Calculated properties

| formula | space group | system | functional | remark | result | experiment |
|---|---|---|---|---|---|---|
| ordered CuIn0.5Al0.5O2 | C2/m | - | GGA-PBEsol | - | calculated largest eigenvalue gap in the neighborhood of the Fermi level 0.928 eV; calculated energy gap between occupied and unoccupied states 0.928 eV | - |
| Co3AuSn2 | P-3m1 | - | GGA-PBEsol | - | B_0 165 GPa | - |
| In4Al4PAs7 | R3m | neutral Al vacancy (site 3 of 4), 48-atom cell, from the pure elements | r²SCAN | doubtful | ΔE_f 3.83 eV | - |
| La2Au2Ga (100) | P4/mbm | d_slab = 3.9 Å | GGA-PBEsol | - | electron work function 3.39 eV | - |
| Mg2SeTe | P4/mmm | (110) surface, 11.4 Å film | mBEEF | - | calculated bandgap 1.73 eV | - |
| Sc5Ge3 | Fmmm | - | r²SCAN | - | N(E) within ~0.4 eV of E_F 0.942 states/eV per atom | - |
| Al5AsSb4 | Imm2 | - | PBEsol+D3(BJ) | doubtful: it includes the strain energy of another functional's geometry | enthalpy of formation -0.10 eV per atom | - |
| La3PdAl3Si2 | P31m | neutral Al-on-Si antisite, 27-atom cell, from the pure elements | r²SCAN | - | ΔE_f 0.68 eV | - |
| Mg2LaNbN4 | Pmn21 | S substituting for N (site 3 of 3), 1 in 16 | HSE | - | calculated largest eigenvalue gap in the neighborhood of the Fermi level 1.850 eV; calculated energy gap between occupied and unoccupied states 0.942 eV; net spin magnetisation per cell 1 μB; largest on-site spin moment 0.249 μB | - |
| CoMg8 | P-62m | - | GGA-PBEsol | - | cell volume per atom 20.5 Å³/atom | - |
| BaRuP (100) | P4/nmm | d_slab = 8.1 Å | HSEsol+SOC | - | N(E) within ~0.2 eV of E_F 0.529 states/eV per atom | - |
| SrPtGe | P213 | - | r²SCAN | - | cell parameter a 6.626 Å; density ρ 8.112 g/cc; mean distance to the closest neighbouring atom 2.689 Å; minimum distance between any two atoms 2.404 Å | a = 6.602 Å |